| Formula | Space group | System | Method | Remark | Result | measured |
|---|---|---|---|---|---|---|
| NbTi5C6 | P-3m1 | - | HISS | - | frequency of the lowest Γ-point optical mode (negative values denote imaginary frequencies) 115.2 cm-1 | - |
| CuAgCdSnS4 | I-4 | - | DFT-PBEsol | - | aggregate shear-wave velocity VS 2.017 km s⁻¹; Debye temperature from elastic constants 240.9 K | - |
| Rb2LiIrBr6 | P-3m1 | (11-20) biaxial strain, ε = -2.4% | DFT (r2SCAN) | - | frequency of the lowest Γ-point optical mode (negative values denote imaginary frequencies) 25.05 cm-1; average electronic part of the relative permittivity 3.394; zero-frequency electronic refractive index (directional average) 1.842 | - |
| RbBe2F5 | C2 | [010], [100] shear strain component = +3% | hybrid DFT (HSE06) | - | calculated band-gap energy 9.61 eV | - |
| Ba2AgSbO6 | I4/m | - | N12 | doubtful | harmonic mean of the directional hole effective masses 3.661 m0 | - |
| PbTe2 | I4/mcm | - | GFN1-xTB (tight binding) | without LO-TO splitting | highest phonon wavenumber at q = 0 (without LO–TO splitting) 223 cm-1 | - |
| Sr2RuAlO6 | Fm-3m | +1.5% biaxial strain in the (001) plane, other dimensions held | DFT (LDA) | not the ground state | net magnetization 0.18 μB/atom | - |
| Ga2AlBN4 | P3m1 | - | PET-OMat-S (machine-learned potential) | - | frequency of the lowest Γ-point optical mode (negative values denote imaginary frequencies) 112.9 cm-1 | - |
| InSbS3 | Cmc21 | uniaxial strain ∥ [010]: +2.4%, transverse dimensions constant | r2SCAN+D3(BJ)-ATM | - | strain-induced change in total energy 1.304 meV/atom; axial stress under uniaxial loading (tensile positive) 0.664 GPa | - |
| NaAlTe2 | I4/mcm | - | vdW-DF-C09 | - | formation enthalpy -0.71 eV per atom | - |
| In3GaP2Sb2 | C2 | - | MACE-MPA-0 (machine-learned potential) | - | average volume per atom 29.1 Å^3/atom | - |
| HgInAlTe4 | I-4 | - | optB88-vdW | - | elastic constant C13 33.53 GPa; elastic constant C33 50.09 GPa; elastic constant C44 23.42 GPa; Poisson's ratio νH in the Hill approximation 0.316; longitudinal wave velocity of the polycrystalline aggregate 3.174 km s⁻¹; aggregate shear-wave velocity VS 1.646 km s⁻¹ | - |
| La3P2Te | Immm | - | DFT-PBEsol | - | formation enthalpy -1.61 eV per atom | - |
| ordered Cd0.25Zn0.75Se | P-43m | - | r2SCAN-L | - | calculated minimum direct energy gap 1.327 eV | Cd0.25Zn0.75Se (alloy, F-43m): band gap = 2.46 eV (film, 15 K, photoluminescence) |
| Sb4SSe3Te2 | R3m | - | DFT (LDA) | doubtful: it includes the strain energy of another functional's geometry | formation enthalpy -0.22 eV per atom | - |
| Y2S2Se | Immm | - | TASK | - | harmonic mean of the directional hole effective masses 0.788 m0 | - |
| PdCuSi2 | P4/mmm | - | DFT (r2SCAN) | - | average volume per atom 13.4 Å^3/atom | - |
| Be3Hg2Se3Te2 | Cm | - | evGW0@r2SCAN | - | calculated band-gap energy 1.44 eV | - |
| Re2N | P63/mmc | - | hybrid DFT (HSE06) | - | average volume per atom 11.2 Å^3/atom | - |
| Eu2PdCuP2 | P-6m2 | - | PBEsol+SOC | - | DOS near EF (about ±0.2 eV) 2.055 states/eV per atom; max. atomic spin moment ms 6.419 μB; largest orbital moment magnitude on any atom 0.507 μB | - |
| Ge3Si7 | I-4m2 | - | MACE-MPA-0 (machine-learned potential) | - | elastic constant C44 61.12 GPa; Poisson's ratio νH in the Hill approximation 0.262; calculated Vickers hardness (empirical relation) 7.062 GPa; longitudinal wave velocity of the polycrystalline aggregate 6.678 km s⁻¹; aggregate shear-wave velocity VS 3.795 km s⁻¹; Debye temperature from elastic constants 453.9 K | - |
| KLi2BiS4 | I-42m | - | r2SCAN+D4 | - | electron effective mass m* 0.65 m0 | - |
| Rb4Al3GaSi2Ge2 | Imm2 | - | DFT-PBEsol | doubtful: two programs disagree under PBEsol | average volume per atom 29.8 Å^3/atom | - |
| RbLiZnF6 | P312 | [0001] axis strained uniaxially by +0.75% | DFT-PBEsol | - | frequency of the lowest Γ-point optical mode (negative values denote imaginary frequencies) 62.74 cm-1 | - |
| NiBiSe | Pmn21 | - | optPBE-vdW | - | formation enthalpy -0.23 eV per atom | - |
| Ba2SeH2 | I4/mmm | (100) biaxial strain, ε = -0.5% | TASK | - | calculated minimum direct energy gap 3.506 eV | - |
| cadmium(II) oxide | P3221 | with the lattice vectors of HgO | r2SCAN+rVV10 | - | calculated band-gap energy 0.00 eV | unstrained CdO (Fm-3m): optical gap = 2.5 eV |
| ZrHfN2 | R-3m | - | DFT (r2SCAN) | - | ab-plane electron-phonon resistivity at 300 K 17.88 μΩ·cm; phonon-limited resistivity along the c axis at 300 K 21.73 μΩ·cm; λe-ph 0.884; mean free path of electrons at 300 K 4.242 nm | - |
| Sn3SeS5 | R3 | uniaxial strain ∥ [11-20]: -2.25%, transverse dimensions constant | r2SCAN+D3(BJ) | - | calculated band-gap energy 1.48 eV | - |
| half-Heusler TaIrSn | - | - | DFT-PBEsol | - | bulk modulus B0 200 GPa | - |
| MgHfN2 | R-3m | [0001] axis strained uniaxially by -1% | DFT (LDA) | - | strain-induced change in total energy 1.234 meV/atom; axial stress under uniaxial loading (tensile positive) -3.649 GPa | - |
| MoPdGa | P-6m2 | - | DFT (r2SCAN) | - | formation enthalpy -0.07 eV per atom | - |